Q: What does PBE+D3(BJ) give for O1-NiO₂ (space group P3̄m1, #164) (-1% biaxial strain in the (0001) plane) (remark: without LO-TO splitting)?
A: The highest-frequency Γ mode without LO–TO splitting is 641 cm⁻¹.

Task: estimate the MACE-MPA-0 (machine-learned potential) result for TaBi2SbO10 (space group P4mm) (remark: doubtful: it relaxed to a cell whose proportions differ from the given one's by over 8%; without LO-TO splitting).
Answer: highest-frequency Γ mode without LO–TO splitting 898 cm⁻¹

Task: estimate the MACE-MPA-0 (machine-learned potential) result for PtZnAs₂ (space group R3m, #160) (remark: without LO-TO splitting).
Answer: highest-frequency Γ mode without LO–TO splitting 222 cm⁻¹

Task: estimate the r²SCAN result for NbCo2Al (space group P4/mmm) (remark: without LO-TO splitting).
Answer: highest-frequency Γ mode without LO–TO splitting 359 cm⁻¹

Q: What does PBE give for PbSn₂SeTe₂ (space group P3m1, #156) (remark: without LO-TO splitting)?
A: The highest-frequency Γ mode without LO–TO splitting is 136 cm⁻¹.

Task: estimate the PET-OMat-S (machine-learned potential) result for GaInPAs (space group R3m, #160) (+0.5% biaxial strain in the (0001) plane) (remark: without LO-TO splitting).
Answer: highest-frequency Γ mode without LO–TO splitting 302 cm⁻¹

Task: estimate the revPBE result for Al₂PdLi (space group Fm3̄m, #225) (remark: without LO-TO splitting).
Answer: highest-frequency Γ mode without LO–TO splitting 423 cm⁻¹

Task: estimate the SevenNet-l3i5 (machine-learned potential) result for Sn₂GeSi₃N₈ (space group Pm, #6) (remark: without LO-TO splitting).
Answer: highest-frequency Γ mode without LO–TO splitting 955 cm⁻¹

Q: What does LAK give for antifluorite Mg2Sn (space group Fm-3m) (remark: without LO-TO splitting)?
A: The highest-frequency Γ mode without LO–TO splitting is 208 cm⁻¹.
Experimentally, it has a highest zone-centre phonon of 221 cm⁻¹ (antifluorite, ceramic, 300 K, Raman spectroscopy).

Q: What does PET-OMat-S (machine-learned potential) give for YN (space group Fm3̄m, #225) (on the lattice of InN) (remark: without LO-TO splitting)?
A: The highest-frequency Γ mode without LO–TO splitting is 258 cm⁻¹.

Task: estimate the EAM (force field) result for Al₈Ni₇Co (space group Pmmm, #47) (remark: without LO-TO splitting).
Answer: highest-frequency Γ mode without LO–TO splitting 396 cm⁻¹

Task: estimate the LDA result for GaAg₃ (space group Pm3̄m, #221) (remark: without LO-TO splitting).
Answer: highest-frequency Γ mode without LO–TO splitting 179 cm⁻¹

Task: estimate the EAM (force field) result for TiW4 (space group C2/m) (remark: without LO-TO splitting).
Answer: highest-frequency Γ mode without LO–TO splitting 296 cm⁻¹

Task: estimate the PET-OMat-S (machine-learned potential) result for KCuMoN2 (space group P-4m2) (remark: without LO-TO splitting).
Answer: highest-frequency Γ mode without LO–TO splitting 465 cm⁻¹

Task: estimate the PET-OMAD-S (machine-learned potential) result for PbSb₂Te₄ (space group I4̄m2, #119) (remark: without LO-TO splitting).
Answer: highest-frequency Γ mode without LO–TO splitting 118 cm⁻¹

Q: What does PBEsol give for SiGe (space group Pmma, #51) (+3.6% shear strain between [010] and [100]) (remark: without LO-TO splitting)?
A: The highest-frequency Γ mode without LO–TO splitting is 479 cm⁻¹.
Experiment gives Si0.5Ge0.5 (diamond-type random alloy, Fd-3m) a highest zone-centre phonon of 490 cm⁻¹ (film, 300 K, Raman scattering).